Simulation summary

DFT (PBEsol) run on 2H-silicon carbide(101̄0), H-capped slab of thickness 13.4 Å finished: VBM depth below vacuum = 4.90 eV
PET-OMat-S (machine-learned potential) run on HfNbW2C3 [R3m], Zr substituting for Nb, 1 in 4 finished: substitution energy E_sub = -0.17 eV
DFT (LDA) run on SnSSe, sheet (remark: doubtful) finished: electron affinity (EA) = 5.16 eV
PET-OMat-S (machine-learned potential) run on Heusler MnCo₂Si [Fm3̄m] finished: volume per atom = 11.2 Å3/atom [experiment: volume = 11.09 Å³/atom (diffraction)]
B3LYP run on NaLiH₂ (sodium lithium hydride) [P4/mmm] finished: theoretical E_gap = 5.49 eV
PET-MAD-S 1.6 (machine-learned potential) run on zinc-blende SiGe [F4̄3m] finished: volume per atom = 21.4 Å3/atom
DFT (PBE) run on Ga₃InN₄ (gallium indium nitride) [Cm] finished: volume per atom = 12.8 Å3/atom
DFT (PBE) run on Hf2ZrS6, neutral Hf vacancy in a sheet, 36-atom cell (remark: doubtful: the cell's symmetry or starting geometry may have kept it from a lower structure) finished: electron work function = 6.57 eV
DFT (PBEsol) run on Bi2S3, sheet finished: electron affinity (EA) = 5.48 eV
HSE06@PBE run on cesium tellurium iodide(111) [Fm3̄m], 20.1 Å thick finished: VBM depth below vacuum = 6.04 eV
DFT (r2SCAN) run on alpha2-Ti₃Ga, In_Ga center, substituted fraction x = 1/6 finished: substitution energy E_sub = 0.82 eV
PBE0@PBE run on baddeleyite (zirconia), (010) facet, 5.2 Å thick finished: theoretical E_g (direct) = 4.312 eV [experiment: bulk ZrO2 (monoclinic, P21/c): smallest direct gap = 5.3 eV (electron energy loss spectroscopy)]
DFT (PBE) run on In₂PAs [P4̄m2], Vac_In⁰ center, 32-atom supercell finished: average outward displacement of the defect's nearest neighbors = -0.190 Å, largest host-atom relaxation distance = 0.336 Å
r2SCAN+rVV10 run on TiTaO₄ (titanium tantalum oxide) [Cmmm], (010) facet, 13.5 Å thick finished: DOS within ~0.2 eV of E_F = 0.343 states/eV per atom, electron spin polarization in an energy window around E_F = 80.38 %, largest atomic spin magnetic moment = 0.623 Bohr magnetons
MACE-MPA-0 (machine-learned potential) run on SnSiO4 [Cmmm], Sb substituting for Sn, 1 in 4 finished: substitution energy E_sub = 1.40 eV
DFT (PBE) run on orthorhombic nickel germanide(100) [Pnma], 13.5 Å thick finished: mean nearest-neighbour distance = 2.366 Å, z_max − z_min of the slab's atomic positions = 12.70 Å, shortest interatomic distance d_min = 2.328 Å
DFT (r2SCAN) run on SnPt₂Se₆ (tin platinum selenide) [R3̄], Sn_Se⁰ center, 36-atom cell, μ_i = μ_i(pure element) (remark: doubtful: it includes the strain energy of another functional's geometry) finished: formation energy = 0.73 eV
DFT (PBEsol) run on Ni2InSb [Pmn21] finished: lowest zone-center optical phonon frequency (negative if imaginary) = 85.32 cm⁻¹
optB88-vdW run on SbGaSe₂Te [R3m], isolated sheet, number of layers: 1 (remark: doubtful) finished: VBM depth below vacuum = 4.66 eV
DFT (PBE) run on L10 PtPd [P4/mmm], neutral Pt vacancy, under -0.75% of biaxial strain in the (001) plane, 32-atom cell finished: average outward displacement of the defect's nearest neighbors = -0.044 Å, largest host-atom relaxation distance = 0.064 Å
PET-OMat-S (machine-learned potential) run on Ni [Fm-3m], (111) surface, 4.1 Å film finished: E_surf = 2.02 J/m2 [experiment: Ni (Fm-3m): mean surface energy = 2.28 J/m²]
rev-vdW-DF2 run on CuSnO₂ (copper tin oxide) [P4mm], isolated sheet, number of layers: 1 (remark: doubtful) finished: electron work function = 5.33 eV
DFT (PBEsol) run on B3 zinc oxide(110), 9.7 Å thick finished: E_surf = 1.04 J/m2
DFT (PBE) run on Ba₂Pd₄P₂SbAs [I4mm] finished: volume per atom = 22.9 Å3/atom